With r2SCAN+rVV10, we obtain for PtRh$_2$Se$_5$ (#12) an E$_f$ of -0.47 eV atom⁻¹. As measured, Fe(SCN)2 (C2/m) has an ordered moment of 4.95 μB (for Fe, 10 K, neutron powder diffraction). Calculations on Fe(SCN)$_2$ (#12) with r2SCAN+rVV10 yield a highest magnetic moment on any atom of 3.22 μB, a μ$_{0M}$ of 0.00 T and a FM stabilisation energy against the most favourable competing order of -15 meV per magnetic atom. With r2SCAN+rVV10, we obtain for In$_{10}$C$_{21}$ (#147) (no spin) an E$_f$ of 0.03 eV atom⁻¹. With r2SCAN with independent particles and HSE06's gap, at long wavelengths, we obtain for SnNbO$_3$F (#14) (gap: HSE06, wavelength: 589, thickness: 500) a static refractive index in the independent-particle approximation of 2.22 and a long-wavelength birefringence in the independent-particle approximation of 0.137. With AMSET (on r2SCAN's bands), we obtain for MgCd$_2$Te$_3$ (#36) (light: lamp, lifetime: 1, gap: HSE06, bands: semilocal) an electron mobility (μ$_e$) of the cell's absorber of 289.5 cm² V⁻¹ s⁻¹ and a μ$_h$ in the photovoltaic cell of 23.4 cm² V⁻¹ s⁻¹. With DFT-r2SCAN, we obtain for MnHf$_2$MoN$_2$ (#99) an E$_f$ of -1.20 eV atom⁻¹. Calculations on HgAuTe2 (C2/m) with r2SCAN+rVV10 yield a bulk elastic modulus of 34 GPa. Calculations on La$_4$CuMn$_3$P$_3$O$_4$Te (#129) with DFT-r2SCAN yield a bulk elastic modulus of 77 GPa. With DFT-r2SCAN, we obtain for YMo2N5 (P21/c) a density of 5.16 g/cc, an energy above the lowest-energy combination of other phases of 140 meV per atom and an atomization energy per atom of 5.64 eV atom⁻¹. Calculations on Mg2Ni6Si5 (Pm-3) with DFT-r2SCAN yield a total magnetic moment per atom of 0.00 Bohr magnetons per atom. Calculations on Tl$_2$Sn$_2$TaO$_5$ (#1) with DFT-r2SCAN yield an E$_f$ of -1.67 eV atom⁻¹. Calculations on Cu$_4$CrTiO$_6$ (#8) with r2SCAN+U yield an E$_f$ of -1.66 eV atom⁻¹. Calculations on CaRuO$_5$ (#14) with DFT-r2SCAN yield a computed minimum vertical gap between the valence and conduction bands of 0.27 eV. With DFT-r2SCAN, we obtain for Ba$_2$In$_2$SnN$_4$ (#12) a volume of 21.8 Å³/atom. Calculations on the (100) face of AgGaS$_2$ (#14) with DFT-r2SCAN yield an E$_{surf}$ of 0.32 J/m2. Calculations on Zr$_2$FePd (#225) (double counting: fixed, bands: pbesol, kelvin: 600) with PBEsol+DMFT at 600 K with a fixed double counting, paramagnetic yield a PM-state E$_{gap}$ (DMFT) of 0.0 eV, a ratio of the DMFT effective mass to the band mass of 1.21, a DMFT-calculated electronic heat capacity coefficient per f.u. of 10.2 mJ/(mol K²), a largest long-lived local moment along one axis in paramagnetic DMFT of 0.45 μB and a highest DMFT-calculated instantaneous local moment along the quantization axis of 1.84 μB.